PBEsol run on GaGeLi (space group No. 186) finished: volume = 17.2 Å³ per atom [expt.: volume 17.07 Å³/atom (diffraction)]
revTPSS run on GeIrPd (space group No. 6) finished: volume = 14.8 Å³ per atom
PBEsol run on B2BaCu2La2O10Sr (space group No. 75) finished: volume = 12.5 Å³ per atom
PBEsol run on BaO3Ta (space group No. 221) finished: volume = 13.6 Å³ per atom
PBE run on HfNiSi2 (space group No. 31) finished: volume = 14.2 Å³ per atom
MACE-MPA-0 (machine-learned potential) run on C6GePb2Si3 (space group No. 157) finished: volume = 13.7 Å³ per atom
PET-OMAD-S (machine-learned potential) run on V3GeN (space group Cmcm) finished: volume = 11.5 Å³ per atom
r2SCAN run on BrCl3Cu4 (space group No. 215) finished: volume = 20.0 Å³ per atom
PET-OMAD-S+D3(BJ) (machine-learned potential) run on S (space group No. 154) finished: volume = 20.3 Å³ per atom [expt.: S (Fddd): volume 26.15 Å³/atom (293 K, diffraction)]
r2SCAN run on ferroelectric orthorhombic O2Zr finished: volume = 11.4 Å³ per atom [expt.: volume 11.28 Å³/atom (diffraction)]
MACE-MPA-0 (machine-learned potential) run on spinel Co2NiS4 finished: volume = 14.6 Å³ per atom
PBE run on Ag2KPS4 (space group No. 23) finished: volume = 23.4 Å³ per atom [expt.: Ag2KPS4 (I-42m): volume 22.56 Å³/atom (diffraction)]
PET-OMat-S (machine-learned potential) run on Cu5W (space group No. 182) finished: volume = 12.7 Å³ per atom
PET-OMat-S (machine-learned potential) run on In3Sn (space group No. 8) finished: volume = 31.1 Å³ per atom
SevenNet-l3i5 (machine-learned potential) run on AuCoSe4 (space group No. 14) finished: volume = 19.8 Å³ per atom
LDA run on S3Sb4Sn2Te5 (space group No. 6) finished: volume = 28.3 Å³ per atom